Calculated properties

HSE06 with spin–orbit coupling run on In0.25Ga0.75As0.75Sb0.25/AlSb0.6875As0.3125 heterojunction, (001) orientation, at the in-plane lattice constant of InP finished: conduction band offset ΔE_c (positive if lower in the first layer) = 0.673 eV, valence band offset ΔE_v (positive if lower in the second layer) = 0.117 eV, computed bandgap of the first layer = 0.534 eV, computed bandgap of the second layer = 1.32 eV
HSE06 run on TeO3 in P321 finished: computed VBM–CBM gap = 2.19 eV; vs measured: TeO3 (R-3c): optical gap = 3.1 eV (at an unstated temperature, by diffuse reflectance)
PBEsol run on MgHf2Ti2Hg4B4 in P-3m1 finished: computed VBM–CBM gap = 0.00 eV
r²SCAN with HSE06 band edges run on CdS(0001) contacted by Hf (remark: this method failed a lab check: a barrier's change between two contacts on one III–V crystal; this method failed a lab check: a barrier's change between two nitrides or other such compounds on Si or Ge) finished: n-type Schottky barrier height = -0.334 eV, p-type Schottky barrier height = 2.50 eV
r²SCAN+rVV10 run on ScInTeO6 in P321 finished: computed VBM–CBM gap = 3.63 eV
r²SCAN+rVV10 run on SrF2(110) on BaMoO4(001) finished: work per unit area to separate the interface into two free surfaces = 0.667 J m-2, shortest interatomic distance across the interface = 2.48 Å, interfacial dipole = -0.900 eV
r²SCAN+rVV10 run on Ir(001)/TiO2-ended SrTiO3(001) interface finished: interlayer distance at the interface = 2.07 Å
r²SCAN+rVV10 run on I41/a CaWO4(112) on P21/c LaVO4(001) finished: work per unit area to separate the interface into two free surfaces = 0.906 J m-2, shortest interatomic distance across the interface = 2.26 Å, interfacial dipole = 0.370 eV